Computed values

GGA-PBEsol predicts that δ-SnAu (remark: doubtful) has a c lattice constant of 5.538 Å. Experimentally, SnAu (P63/mmc) has a = 4.322, c = 5.522 Å (B8_1). DFT-LDA predicts that trigonal Hg$_2$SSe (P3m1, no. 156) has a ΔE$_f$ of -0.23 eV per atom. r²SCAN gives a two-dimensional crystal of Sn$_2$CO$_2$ (remark: without LO-TO splitting) a highest phonon wavenumber at q = 0 (without LO–TO splitting) of 698 1/cm. GGA-PBE gives rhombohedral TiZrN$_2$ (R$\bar{3}$m, no. 166) (-1.2% uniaxial strain parallel to [11$\bar{2}$0]) a ⟨ε$_⊥$⟩ of 0.308 %. r²SCAN predicts that trigonal Zn$_2$PbSSe$_2$ (P$\bar{3}$m1, no. 164) has an atomic volume of 21.0 Å³ per atom. MACE-MPA-0 (machine-learned potential) gives monoclinic Ni$_2$GeSi (P2$_1$, no. 4) (remark: without LO-TO splitting) a highest phonon wavenumber at q = 0 (without LO–TO splitting) of 339 1/cm. r²SCAN predicts that trigonal Ga$_2$NSb (P3m1, no. 156) has an electronic DOS in a window of about ±0.4 eV centered on the Fermi energy of 0.260 states/eV per atom. HSE06@PBE predicts that tetragonal ZnMgSi$_2$As$_4$ (I$\bar{4}$, no. 82) (-1.2% uniaxial strain parallel to [110]) has a theoretical bandgap energy of 1.87 eV. MACE-MPA-0 (machine-learned potential) predicts that trigonal Pb$_2$AlCo$_2$ (P$\bar{3}$m1, no. 164) ((0001) plane strained biaxially by +1%) (remark: doubtful: it relaxed to a cell whose proportions differ from the given one's by over 8%) has an atomic volume of 21.1 Å³ per atom. vdW-DF gives tetragonal WCaBa$_2$O$_6$ (I4/m, no. 87) (remark: doubtful) a hole eff. mass (directional harmonic avg.) of 2.425 mₑ. PET-OMat-S (machine-learned potential) gives Cs2TeI6 (Fm-3m) an atomic volume of 49.2 Å³ per atom. GGA-PBEsol gives WC-type NbN (+2% uniaxial deformation along [0001], cell otherwise fixed) an electronic DOS in a window of about ±0.2 eV centered on the Fermi energy of 0.106 states/eV per atom, an E$_{strained}$ − E$_{unstrained}$ of 9.830 meV per atom and a uniaxial stress σ (positive in tension) of 15.29 GPa. DFT-LDA predicts that trigonal P$_3$Se$_2$S (P$\bar{3}$m1, no. 164) has a ΔE$_f$ of 0.16 eV per atom. rigid-ion Morse (force field) predicts that trigonal GeTiO$_4$ (P$\bar{3}$m1, no. 164) (P$\bar{3}$m1 configuration, 25% heteroatomic pairs) has an energy relative to the ordered P$\bar{6}$m2 structure of 8.099 meV per atom. SevenNet-l3i5 (machine-learned potential) predicts that Sr2TiNbO6 (I4/m) has a ΔE$_f$ of -2.96 eV per atom. HSE predicts that orthorhombic ZrTiO$_4$ (Cmmm, no. 65) (constrained to the HfZrO$_4$ lattice) has a theoretical bandgap energy of 3.33 eV. In experiments on unstrained ZrTiO4 (alloy, Pbcn), the band gap is 3.65 eV (diffuse reflectance at room temperature). HSE gives Zr3Si5C8 (P3m1) (+2% uniaxial strain along [0001]) a theoretical bandgap energy of 1.44 eV. PET-MAD-S 1.6 (machine-learned potential) gives trigonal BiNa$_3$SbCl$_9$ (P3m1, no. 156) a lowest Γ-point phonon frequency excluding acoustic modes (imaginary reported as negative) of -54.70 1/cm. r²SCAN gives monoclinic Cr$_2$Ti$_4$Sr$_3$O$_{15}$ (C2, no. 5) a largest local spin magnetic moment μ$_{spin}$ of 2.120 μ_B. PBE+D3(BJ) gives trigonal TiSTe (P3m1, no. 156) an electronic DOS in a window of about ±0.4 eV centered on the Fermi energy of 0.719 states/eV per atom. AM05 predicts that trigonal Sn$_2$Ge$_3$Si$_7$ (P3m1, no. 156) has an electronic DOS in a window of about ±0.4 eV centered on the Fermi energy of 0.124 states/eV per atom. GGA-PBEsol predicts that tetragonal Cu₆TaNbTe₈ (P-42m, no. 111) has an atomic volume of 25.1 Å³ per atom. GGA-PBE gives monoclinic Al$_6$CuNi$_3$Co$_2$ (Cm, no. 8) (-4.5% uniaxial deformation along [001], cell otherwise fixed) an electronic DOS in a window of about ±0.4 eV centered on the Fermi energy of 0.487 states/eV per atom and a uniaxial stress σ (positive in tension) of -15.84 GPa. PBE+U gives Ba3NiV2O9 (P63/mmc) a largest local spin magnetic moment μ$_{spin}$ of 1.790 μ_B.